First-principles data

SrP [P63/mmc] (started as wurtzite) was studied in PBEsol, where its cell volume per atom equals 35.5 Å³/atom. Experimentally, SrP (P-62m) has a volume of 28.14 Å³/atom (diffraction). Within r2SCAN+D3(BJ), 1T-Lu2CCl2 is found to have a cell volume per atom of 20.2 Å³/atom. Ba5Ga5Sn [P-6m2] was studied in PBEsol, where its cell volume per atom equals 30.2 Å³/atom. InAl3BP5 [Cm] was studied in HSE06, where its cell volume per atom equals 19.3 Å³/atom. Within r²SCAN, CaYCu4 [F-43m] is found to have a cell volume per atom of 17.0 Å³/atom. Within HSE06, ordered Cs0.5K0.5O [C2/c] is found to have a cell volume per atom of 23.2 Å³/atom. Within PET-MAD-S 1.6 (machine-learned potential), Cu3Se2 [R32] (at 8 GPa) is found to have a cell volume per atom of 15.4 Å³/atom. When Cu3Se2 (P-421m) at ambient pressure is measured, the volume is 17.54 Å³/atom (diffraction). Within PET-OMat-S (machine-learned potential), Ce2Ru2Al2C [C2/m] is found to have a cell volume per atom of 19.0 Å³/atom.